Crystal & Space group & System & observed & Method & Remark & Result \\
\hline
Cd$_2$HgMgTe$_4$ & No. 156 & P3m1 ordering, 40% unlike pairs & - & DFT (PBEsol) & - & volume 33.9 Å³/atom \\
AlIn$_2$N$_3$ & No. 8 & - & - & DFT (PBEsol) & - & lattice constant a 12.39 Å; lattice constant b 3.379 Å; lattice constant c 8.110 Å; density 6.043 g/cm³; mean distance to the nearest neighbour 2.022 Å; β of the conventional cell 104.8 ° \\
Ni5CdP & P4/mmm & - & - & DFT-LDA & - & energy of formation -0.26 eV/atom \\
Pd8Mn & I4/mmm & spins alternating (001) planes & - & HSE06 hybrid DFT & doubtful: it includes the strain energy of another functional's geometry & energy relative to the ferromagnetic start 228.6 meV per Mn atom \\
Bi$_2$LiNbSe$_6$ & No. 12 & - & - & r2SCAN meta-GGA & - & mean electron mass 0.38 m_e \\
Au$_5$SiZn$_4$ & No. 123 & - & - & r2SCAN meta-GGA & - & volume 15.9 Å³/atom \\
CuSc$_2$ & No. 139 & - & - & PET-OMat-S (machine-learned potential) & - & energy of formation -0.15 eV/atom \\
Nb4Ni3PtSi8 & I-42m & - & - & r2SCAN meta-GGA & - & energy of formation -0.58 eV/atom \\
InSiTe$_3$ & - & 2D sheet, strained +3% along both in-plane axes & - & HSEsol & - & ionization energy 5.92 eV \\
AuPTe & Cm & - & - & DFT (PBEsol) & doubtful: the k-mesh, or the interpolation on it, may be too coarse & density of states within about 0.2 eV of the Fermi level 0.308 states/eV per atom \\
Cu$_4$GaZr & No. 216 & - & - & r2SCAN-L & - & density of states within about 0.2 eV of the Fermi level 0.656 states/eV per atom \\
AlNi$_2$Ti & No. 225 & +1.6% biaxial strain parallel to (001) & - & MEAM (force field) & - & energy relative to the unstrained cell 1.055 meV/atom; mean in-plane stress, positive in tension 0.917 GPa \\
C$_7$H$_3$ClN$_2$O$_2$ & No. 2 & - & a = 7.226, b = 7.761, c = 7.797 Å (single crystal, 294 K, single-crystal X-ray diffraction, on the paper's own axes) & HSE06+D3 & - & lattice constant a 7.163 Å; lattice constant b 7.724 Å; lattice constant c 7.717 Å; density 1.595 g/cm³; mean distance to the nearest neighbour 1.222 Å; shortest distance from H to its first shell of neighbours 1.080 Å \\
Hf$_2$InO$_7$Y & No. 74 & cell parameters taken from YInIr$_2$O$_7$ & - & SevenNet-l3i5 (machine-learned potential) & - & shear modulus (Hill average) 80.96 GPa; Young's modulus (Hill average) 217.1 GPa; Poisson's ratio (Hill average) 0.341; longitudinal speed of sound in a polycrystal 6.303 km/s; transverse speed of sound in a polycrystal 3.097 km/s; elastic Debye temperature 451.9 K \\
PtMoO4 & P2/c & - & - & HSE06 hybrid DFT & - & calculated band gap 0.00 eV \\
ordered WS$_{0.5}$Se$_{0.5}$Te & P3m1 & - & - & GW (G₀W₀@r2SCAN) & - & calculated smallest direct gap 1.538 eV \\